Calculated properties

According to r²SCAN+rVV10, ScI3 [R-3] has a calculated band gap of 2.32 eV.
According to r²SCAN+rVV10, YZrNbN3 [P3m1] has a calculated band gap of 0.00 eV.
At the HSE06 level, Na2ZnSiSe4 [I-42m] shows a calculated band gap of 3.02 eV.
According to HSE06, trigonal Y2O2S has a calculated band gap of 4.11 eV. Experimentally, it has a band gap of 4.6 eV.
According to HSE06, KNi2S3 [R-3m] has a calculated band gap of 1.45 eV.
According to HSE06, LuAlO3 [R3c] has a calculated band gap of 7.01 eV.
According to r²SCAN+rVV10, PbAu2Cl8 [I422] has a calculated band gap of 1.41 eV.
At the HSE06 level, CaCu2O2 [I41/amd] shows a calculated band gap of 2.75 eV.